Computed values

## rhombohedral Tl2SrTe2 [#166]
r²SCAN+rVV10 results
compression modulus: 26 GPa

## LuAgPb [P-62m]
r2SCAN meta-GGA results
compression modulus: 77 GPa

## Ge3Sb4O12 [I-43d]
r²SCAN+rVV10 results
compression modulus: 46 GPa

## orthorhombic PuCu5Al7 [#44]
r2SCAN meta-GGA results
compression modulus: 118 GPa

## monoclinic ScIrO4 [#13]
r2SCAN meta-GGA results
compression modulus: 194 GPa

## tetragonal Ni14ZnSi [#139]
r2SCAN meta-GGA results
compression modulus: 212 GPa

## FeCrTeO6 [P42nm]
r2SCAN meta-GGA results
compression modulus: 211 GPa

## cubic ordered Mg0.75Zn0.25O [#221]
r2SCAN meta-GGA results
compression modulus: 175 GPa

## rhombohedral ZnIn2S4 [#160]
r²SCAN+rVV10 results
compression modulus: 52 GPa

## monoclinic Hf2Nb2C3 [#12]
r2SCAN meta-GGA results
compression modulus: 217 GPa

## monoclinic Ag2CdSnSe2S2 [#5]
r²SCAN+rVV10 results
compression modulus: 55 GPa

## orthorhombic Co3Pt2Ga8 [#65]
GGA-PBEsol results
compression modulus: 151 GPa

## Na2VO3 [Pnma]
r2SCAN meta-GGA results
compression modulus: 72 GPa

## orthorhombic Ba2CuO3 [#71]
r²SCAN+rVV10 results
compression modulus: 96 GPa

## orthorhombic LaPtAl [#62]
r2SCAN meta-GGA results
compression modulus: 98 GPa

## rhombohedral CaMnO3 [#148]
r2SCAN meta-GGA results
compression modulus: 153 GPa
measured: CaMnO3 (orthorhombic perovskite, Pnma): bulk modulus 195 GPa (300 K, synchrotron powder XRD in diamond anvil cell)